Computed values

| crystal | space group | functional | K_0 [GPa] | experimental value |
|---|---|---|---|---|
| Sn6SbAs3 | R-3m | PET-OMat-S (machine-learned potential) | 34 | - |
| Sr2HfTiO6 | Amm2, No. 38 | DFT (PBEsol) | 152 | - |
| Cd4S2SeTe | P3m1, No. 156 | MACE-MPA-0 (machine-learned potential) | 42 | - |
| Li4PbSe2I2 | P4/mmm, No. 123 | PET-MAD-S 1.6 (machine-learned potential) | 25 | - |
| LiNbO3-type magnesium titanate | - | rigid-ion Morse (force field) | 195 | MgTiO3 (R-3): bulk modulus = 161 GPa (single crystal, high-pressure single-crystal X-ray diffraction) |
| BiRuO3 | R3c | DFT (PBEsol) | 187 | - |
| Sc3InAl2N6 | C2, No. 5 | PET-OMat-S (machine-learned potential) | 201 | - |
| Cs4TiGeCl12 | R-3m, No. 166 | PET-OMat-S (machine-learned potential) | 9 | - |
| Sc2GaAlS5O | Cm, No. 8 | DFT (PBEsol) | 84 | - |
| Mg3SeTe2 | Imm2, No. 44 | MACE-MPA-0 (machine-learned potential) | 40 | - |
| PtAuCd2Ge2 | R-3m, No. 166 | SevenNet-l3i5 (machine-learned potential) | 54 | - |
| ordered Sn0.5Ge0.5 | F-43m, No. 216 | PW91 | 44 | - |